Computed values

CuPt3Y2(10-10) [P63/mmc], 4.7 Å film / DFT (PBEsol) / surface energy: 1.69 J/m²
Zn2InMg [P-1] / HISS / computed band gap: 0.00 eV
CoZr4(010) [Ibam], 12.6 Å film / EAM (force field) / surface energy: 1.38 J/m²
CuNbTe2(001) [P21/m], 20.6 Å film / MS-B86bl / work function: 4.00 eV
CaSnN2 [I-42d] / HSE03 / computed widest gap near the Fermi level: 2.130 eV / computed gap between filled and empty levels: 2.130 eV; vs experiment: CaSnN2 (R-3m): band gap 2.3 eV (UV-vis diffuse reflectance)
Y2CuAl3 [Cm], (010) surface, 11.1 Å film / vdW-DF3-opt1 (remark: doubtful: it includes the strain energy of another functional's geometry) / surface energy: 1.50 J/m²
Ce2Ru2Al [Cmce], (110) surface, 10.1 Å film / SG4 (remark: doubtful: it includes the strain energy of another functional's geometry) / surface energy: 1.50 J/m²
Cu2NiPd(10-10) [R-3m], 4.5 Å film / WC (remark: doubtful) / work function: 4.83 eV
Mg3Zn8Sn [P3m1], neutral Sn-on-Mg antisite (next to 3 Mg, 1 Sn and 12 Zn), 36-atom cell / hybrid DFT (HSE06) / density of states within about 0.4 eV of the Fermi level: 0.258 states/eV per atom
Au4NiY5(101) [P4/mmm], 13.8 Å film / hybrid DFT (HSE06) / work function: 3.45 eV
magnesium aluminium oxide spinel / SG4 / shear modulus (Hill average): 98.05 GPa / Young's modulus (Hill average): 251.4 GPa / elastic constant C11: 267.5 GPa / elastic constant C12: 154.8 GPa / elastic constant C44: 142.1 GPa / Poisson's ratio (Hill average): 0.282; vs experiment: shear modulus 108 GPa (spinel, single crystal, 298 K, Hill average from single-crystal elastic constants), Young's modulus 271 GPa (cubic, 293 K, polycrystal average from single-crystal data), C11 282 GPa (spinel, single crystal, 298 K, adiabatic), C12 154 GPa (spinel, single crystal, 298 K, adiabatic), C44 154.8 GPa (spinel, single crystal, MHz ultrasonics), Poisson's ratio 0.28 (300 K, isotropic, derived from measured elastic moduli)
HfTe4(110) [P4/mcc], 9.2 Å film / r2SCAN+rVV10 / electron affinity: 4.68 eV